Crystal & Symmetry & System & Theory & Remark & Result & experimental value \\
\hline
Ir2GeSi & P4/mmm & - & PET-OMat-S (machine-learned potential) & - & V/N 14 Å³/atom & - \\
Sc$_{2}$In$_{2}$Al$_{3}$N$_{7}$ & No. 160 & (0001) in-plane biaxial strain of +3%, no out-of-plane cell relaxation & SevenNet-0 (machine-learned potential) & - & total energy per atom referenced to zero strain 25.16 meV per atom; avg. in-plane stress (+ = tension) 12.05 GPa & - \\
SrBiNO$_{2}$ & No. 140 & - & PET-OMAD-S (machine-learned potential) & - & V/N 15 Å³/atom & - \\
HfTi$_{3}$O$_{8}$ & No. 21 & (010) in-plane biaxial strain of +4.5%, no out-of-plane cell relaxation & GGA-PBEsol & doubtful & total energy per atom referenced to zero strain 64.19 meV per atom & - \\
NiPt & No. 141 & constrained to the NiCu lattice & GGA-PBE & - & ρ$_{0λ}$ averaged over transport directions 5.689 10⁻¹⁶ Ω m²; resistivity–mean free path product in the basal plane 5.334 10⁻¹⁶ Ω m²; (ρλ)_c 6.564 10⁻¹⁶ Ω m² & - \\
Ga$_{2}$PAs & No. 156 & (10-10)-plane biaxial strain: -3% & PET-OMat-S (machine-learned potential) & - & V/N 21 Å³/atom & - \\
KBiTe$_{2}$ & No. 166 & (0001) in-plane biaxial strain of +1.6%, no out-of-plane cell relaxation & GGA-PBE & - & calculated band gap E$_{g}$ 1.0 eV & - \\
Cs$_{2}$Mn$_{3}$SnF$_{12}$ & No. 166 & - & PBE+U & - & unit-cell edge length a 7.719 angstrom; c 19.91 angstrom & - \\
Sn2GeSiO8 & Cmmm & +0.75% uniaxial strain along [010] & SevenNet-l3i5+D3(BJ) (machine-learned potential) & - & total energy per atom referenced to zero strain 0.752 meV per atom; applied uniaxial stress (σ > 0 for tension) 3.038 GPa & - \\
ScGa$_{2}$AlO$_{6}$ & No. 146 & R3 ordering, 54% unlike pairs & revPBE & doubtful & hole eff. mass (directional harmonic avg.) 2.215 mₑ & - \\
Cs$_{2}$FeCdC$_{6}$N$_{6}$ & No. 225 & (001) in-plane biaxial strain of +2.4%, no out-of-plane cell relaxation & GGA-PBE & - & ⟨d$_{NN}$⟩ 1.637 angstrom; minimum first-shell distance around Cs 3.883 angstrom; maximum first-shell Cs–neighbour separation r$_{max}$ 3.997 angstrom & - \\
InAlP2 & P-4m2 & -3% uniaxial strain along [001], other dimensions held & GFN1-xTB (tight binding) & - & total energy per atom referenced to zero strain 6.160 meV per atom; applied uniaxial stress (σ > 0 for tension) -2.792 GPa & - \\
Sn$_{3}$GeS$_{8}$ & - & nanosheet, uniaxial strain of +3% parallel to the shortest primitive vector, no Poisson relaxation & GGA-PBE & - & conduction-band effective mass 0.43 mₑ & - \\
YAlN$_{2}$ & No. 166 & - & GGA-PBEsol & - & elastic stiffness constant C$_{13}$ 97.50 GPa; elastic stiffness constant C$_{33}$ 417.9 GPa; elastic stiffness constant C$_{44}$ 107.0 GPa & - \\
ZrTiMoN3 & P3m1 & - & GGA-PBE & - & V/N 11 Å³/atom & - \\
Sc$_{2}$InN$_{3}$ & No. 139 & ε_[001] = -2.25%, uniaxial & DFT-LDA & - & lowest Γ-point phonon frequency excluding acoustic modes (imaginary reported as negative) 130.2 cm⁻¹ & - \\
Sc$_{3}$AlO$_{6}$ & No. 146 & constrained to the In$_{3}$AlO$_{6}$ lattice & GGA-PBE & - & ⟨d$_{NN}$⟩ 2.049 angstrom; average of the 6 shortest interatomic distances from the Sc site 2.193 angstrom & - \\
LuGa$_{3}$ & No. 221 & ε_[111] = +4.5%, uniaxial & optB88-vdW & - & V/N 19 Å³/atom & unstrained LuGa3 (Pm-3m): volume = 18.11 Å³/atom (diffraction) \\
Rb$_{2}$Au$_{2}$I$_{5}$Cl & No. 8 & (100)-plane biaxial strain: -2% & r2SCAN meta-GGA & - & maximum first-shell Cl–neighbour separation r$_{max}$ 2.347 angstrom; strain perpendicular to the (100) plane 0.987 % & - \\
KBiHf$_{2}$O$_{6}$ & No. 121 & - & r²SCAN+rVV10 & - & conduction-band effective mass 0.47 mₑ & - \\
W$_{3}$MoSi$_{8}$ & No. 12 & - & optB88-vdW & - & V/N 14 Å³/atom & - \\
ZrTi3O8 & Cmmm & - & rigid-ion Morse (force field) & - & V/N 11 Å³/atom & - \\
Cs2Au4CdS4 & Ibam & - & PET-MAD-S 1.6 (machine-learned potential) & - & K$_{0}$ 29 GPa & - \\
ScAl$_{2}$N$_{3}$ & No. 71 & - & HSE06 hybrid DFT & - & calculated band gap E$_{g}$ 2.6 eV & - \\
MnGe$_{2}$Cr$_{2}$O$_{6}$ & No. 58 & - & r2SCAN meta-GGA & - & largest single-site spin moment (m$_{max}$) 4.520 Bohr magnetons & - \\
cubic SrTiO$_{3}$ & - & under 12 GPa & r2SCAN meta-GGA & - & lowest Γ-point phonon frequency excluding acoustic modes (imaginary reported as negative) 150.6 cm⁻¹ & - \\
Ti12In2TlSn & P-6m2 & - & GGA-PBEsol & - & unit-cell edge length a 5.839 angstrom; c 9.464 angstrom; theoretical density 6.697 g cm⁻³; ⟨d$_{NN}$⟩ 2.887 angstrom & - \\
WMo$_{3}$S$_{4}$Se$_{4}$ & No. 6 & (001)-plane biaxial strain: +1% & rev-vdW-DF2 & - & V/N 20 Å³/atom & - \\
Nb$_{2}$SSe$_{2}$Te & No. 156 & P3m1 ordering, 27% unlike pairs & r²SCAN+D3(BJ) & - & V/N 23 Å³/atom & - \\
BaSrTi$_{2}$O$_{6}$ & No. 123 & +6.75% [110]/[001] shear strain & GGA-PBE & - & total energy per atom referenced to zero strain 20.46 meV per atom; shear stress component 7.706 GPa & - \\
GaAl$_{4}$Sb$_{5}$ & No. 44 & - & DFT-LDA & - & V/N 29 Å³/atom & - \\
W2Mo3 & C2/m & +1% uniaxial strain along [001] & r2SCAN meta-GGA & - & V/N 16 Å³/atom & - \\